Task: estimate the GGA-PBE result for SnGe3SSe3 (Pmm2) (remark: doubtful: it includes the strain energy of another functional's geometry).
Answer: formation energy -0.25 eV/atom

Q: What does GGA-PBEsol give for LuSc2AlN4 (I4/mmm) (pressure: 6 GPa)?
A: The volume is 10.8 Å³/atom.

Q: What does LDA give for CoNi3 (R-3m) (uniaxial [0001] strain of -1.5%, laterally clamped)?
A: The magnetic moment is 0.83 μB/atom.
Measurements on unstrained CoNi3 (alloy, Fm-3m) find a saturation moment per atom of 0.9625 μB (magnetic induction).

Task: estimate the MACE-MPA-0 (machine-learned potential) result for CuInSn2 (P-6m2) (remark: without LO-TO splitting).
Answer: highest zone-center phonon 151 cm-1

Task: estimate the SevenNet-l3i5 (machine-learned potential) result for ordered CdS0.25Te0.75 (Pmm2).
Answer: shear modulus (Hill average) 13.03 GPa, Young's modulus (Hill average) 34.98 GPa, Poisson's ratio (Hill average) 0.343, longitudinal speed of sound in a polycrystal 3.190 km/s, transverse speed of sound in a polycrystal 1.561 km/s and elastic Debye temperature 161.8 K

Q: What does rev-vdW-DF2 give for a freestanding sheet of Sc2PCl2I?
A: The electron affinity is 3.91 eV.

Q: What does PBEsol+D3 give for ordered Cd0.875Hg0.125Se (Cm)?
A: The hole mass (harmonic mean over directions) is 0.153 m_e.

Task: estimate the GGA-PBE result for TaRuCu2 (P4/mmm).
Answer: density 12.16 g/cm³, mean distance to the nearest neighbour 2.616 Å, lattice constant a 3.700 Å, lattice constant c 4.081 Å and mean distance from the Cu site to its 12 nearest neighbours 2.708 Å

Q: What does GGA-PBE give for OsRuAs4 (P2/m) (-0.75% uniaxial strain parallel to [001])?
A: The lowest optical phonon at the zone centre (negative if imaginary) is 128.8 cm⁻¹.

Task: estimate the optB88-vdW result for 3R-MoSSe (R3m).
Answer: formation energy -0.88 eV/atom

Q: What does PET-OMat-S (machine-learned potential) give for Co2AuNiAs2 (P-62m)?
A: The volume is 14.0 Å³/atom.

Task: estimate the GGA-PBE result for GaAlNP (Pmm2) (biaxial ε∥ = +0.5%, (010) plane) (remark: doubtful).
Answer: density of states within about 0.2 eV of the Fermi level 0.035 states/eV per atom

Q: What does HSE give for a sheet of InS (+2.4% uniaxial strain along a shortest lattice vector, other dimensions held)?
A: The electron affinity is 4.21 eV.

Task: estimate the GGA-PBEsol result for Ge3Si11 (Imm2) (+3% uniaxial strain parallel to [100]).
Answer: energy relative to the unstrained cell 8.329 meV/atom and uniaxial stress, positive in tension 4.292 GPa

Task: estimate the PET-OMAD-S (machine-learned potential) result for Ti2HfTa2Si5 (R3m) (remark: without LO-TO splitting).
Answer: highest zone-center phonon 400 cm-1

Task: estimate the GGA-PBE result for T1-phase NaNbO3.
Answer: computed band gap 1.86 eV
As measured, NaNbO3 (Pbcm) has a band gap of 3.4 eV (photoconductivity).